Simulation summary

DFT-HSE06 run on ordered ZnS₀.₂Se₀.₈ (R3m, no. 160) finished: calculated band gap = 2.47 eV; vs lab value: ZnS0.2Se0.8 (P63mc): band gap 2.84 eV (nanostructure, UV-vis absorption edge)
DFT-HSE06 run on Au₂YMg (Fm-3m, no. 225) finished: calculated band gap = 0.00 eV
DFT-HSE06 run on HgCd₄SeTe₄ (I-4, no. 82), uniaxially strained by +1.2% along [110] finished: calculated band gap = 1.11 eV
DFT-PBEsol run on HfSrSb (I4/mmm, no. 139) finished: calculated band gap = 0.00 eV
AM05 run on PbCdCu₂S₂Te₂ (Fmm2, no. 42), under 2 GPa finished: calculated band gap = 0.00 eV
GW (G0W0 from r2SCAN) run on Au₂SiS₃ (Cc, no. 9), lattice parameters set to Au₂GeS₃ values finished: calculated band gap = 1.80 eV
DFT (LDA) run on Ga₃NiIr₂Ti₃ (P-62m, no. 189) finished: calculated band gap = 0.00 eV
B3PW91 run on La4O4TeS (Cmmm) finished: calculated band gap = 3.70 eV
HSEsol run on ordered ScTe₀.₅Se₀.₅ (P-6m2, no. 187) finished: calculated band gap = 0.00 eV
HSE12s run on CoRhFeSi (F-43m, no. 216), uniaxially strained by -2% along [001] finished: calculated band gap = 0.00 eV
HSE03 run on CuAu (P-6m2, no. 187) finished: calculated band gap = 0.00 eV
GW (G0W0 from r2SCAN) run on HgBe₄S₅ (R3m, no. 160) finished: calculated band gap = 2.28 eV
MS0 run on InSnCu4 (F-43m), on the lattice of InNbCu4 finished: calculated band gap = 0.00 eV
DFT-HSE06 run on Cu₂BaGeSe₄ (I222, no. 23), (001)-plane biaxial strain: +1.5%, cell clamped out of plane finished: calculated band gap = 1.37 eV; vs lab value: unstrained Cu2BaGeSe4 (trigonal, P31): band gap 1.88 eV (single crystal)
DFT-r2SCAN run on Ag2CdZrTe4 (I-42m) finished: calculated band gap = 0.86 eV
PBEsol+DMFT run on Mo₃S₂Se₄ (P-3m1, no. 164) finished: calculated band gap = 0.00 eV